Calculated properties

When As1 B1 In1 Sb1 (space group #160) is calculated with DFT-PBE, the E_form is 0.22 eV/atom.
We ran PBE+D3(BJ) on WHfSe4 (space group P-6m2) and found that its E_form is -0.79 eV/atom.
When Pb2HfZrO6 (space group Fm-3m) is calculated with DFT-PBE, the E_form is -2.45 eV/atom.
When Cu1 Ga1 N2 Rb1 (space group #115) is calculated with PET-OMat-S (machine-learned potential), the E_form is 0.23 eV/atom.
When ordered CuBr0.75Cl0.25 (space group #221) is calculated with PET-MAD-S 1.6 (machine-learned potential), the E_form is -0.30 eV/atom.
In the lab, SnSe2 (P-3m1) shows a formation enthalpy of -124.7 kJ/mol, or -0.4308 eV/atom (298 K). When 1T-SnSe2 (space group #164) is calculated with PBE+D3(BJ), the E_form is -0.37 eV/atom.
We ran PET-OMat-S (machine-learned potential) on As1 B1 In1 P1 (space group #25) and found that its E_form is 0.13 eV/atom.
We ran DFT-PBEsol on Ag1 Li5 Te3 (space group #189) and found that its E_form is -0.65 eV/atom.
We ran DFT-PBEsol on S2MoO9 (space group Cmmm) and found that its E_form is -0.77 eV/atom.
When Pb3C2Ge (space group Imm2) is calculated with vdW-DF-C09, the E_form is 1.18 eV/atom.
When Ag1 Cu1 Sn1 (space group #139) is calculated with DFT-PBE, the E_form is 0.04 eV/atom.
When ordered Hf0.5Ti0.5C (space group #166) is calculated with vdW-DF-cx (remark: doubtful: it includes the strain energy of another functional's geometry), the E_form is -1.01 eV/atom.
When Na4 O4 Rh1 (space group #87) is calculated with MACE-MPA-0 (machine-learned potential), the E_form is -1.31 eV/atom.
We ran PW91 on Cd3 Ge1 In2 O8 (space group #8) (remark: doubtful: it includes the strain energy of another functional's geometry) and found that its E_form is -1.31 eV/atom.
When Ca2 Ge1 O6 V1 (space group #123) is calculated with DFT-PBE, the E_form is -2.39 eV/atom.
We ran DFT-PBE on ordered Ga1.5Al0.5NP (space group #156) (remark: doubtful: it includes the strain energy of another functional's geometry) and found that its E_form is -0.33 eV/atom.
When Hf3 Se8 Si1 (space group #12) is calculated with DFT-r2SCAN (remark: doubtful: it includes the strain energy of another functional's geometry), the E_form is -1.05 eV/atom.
We ran PET-OMAD-S (machine-learned potential) on ordered CdS0.25Se0.25Te0.5 (space group #6) and found that its E_form is -0.46 eV/atom.
When ordered Ba0.5Sr0.5O (space group #74) (P-1 order) is calculated with DFT-PBEsol, the E_form is -2.65 eV/atom.
We ran SevenNet-0 (machine-learned potential) on Ba2TlReO6 (space group Fm-3m) and found that its E_form is -1.99 eV/atom.
In the lab, Cu2 In1 (η, P63/mmc) shows a formation enthalpy of -24 kJ/mol. When Cu2 In1 (space group #164) is calculated with DFT-PBE, the E_form is 0.23 eV/atom.
When ordered PbHf0.5Ti0.5O3 (space group #123) is calculated with DFT (LDA) (remark: doubtful: it includes the strain energy of another functional's geometry), the E_form is -2.84 eV/atom.
When C5 Ge2 Si5 (space group #8) is calculated with r²SCAN+rVV10 (remark: doubtful: it includes the strain energy of another functional's geometry), the E_form is 0.56 eV/atom.
Measurements on NiSe (phase not stated) find a formation enthalpy of -14.1 kcal/mol (298 K). When NiSe (space group P4/nmm) is calculated with rev-vdW-DF2, the E_form is -0.22 eV/atom.
We ran vdW-DF-C09 on C1 Sn3 (space group #156) and found that its E_form is 0.54 eV/atom.
As measured, Ga2 Ru1 (Fddd) has a formation enthalpy of -123 kJ/mol (powder, high-temperature direct synthesis calorimetry). When Ga2 Ru1 (space group #123) is calculated with DFT-PBE, the E_form is -0.29 eV/atom.
We ran DFT-r2SCAN on MoZr5N6 (space group P-6m2) and found that its E_form is -1.62 eV/atom.
We ran DFT-PBE on Ag1 Au1 Mg1 Sn1 (space group #216) (remark: doubtful: it includes the strain energy of another functional's geometry) and found that its E_form is -0.12 eV/atom.
When cubic BaPbO3 (space group Pm-3m) is calculated with DFT-r2SCAN (remark: doubtful: it includes the strain energy of another functional's geometry), the E_form is -1.94 eV/atom.
When C1 Nb1 Si1 Zr1 (space group #160) is calculated with SevenNet-l3i5 (machine-learned potential), the E_form is -0.71 eV/atom.
We ran SCAN on Pb2HfSnO6 (space group P4/mmm) (remark: doubtful: it includes the strain energy of another functional's geometry) and found that its E_form is -2.20 eV/atom.
We ran MACE-MPA-0 (machine-learned potential) on Ga4C (space group P-43m) (remark: doubtful: it includes the strain energy of another functional's geometry) and found that its E_form is 0.43 eV/atom.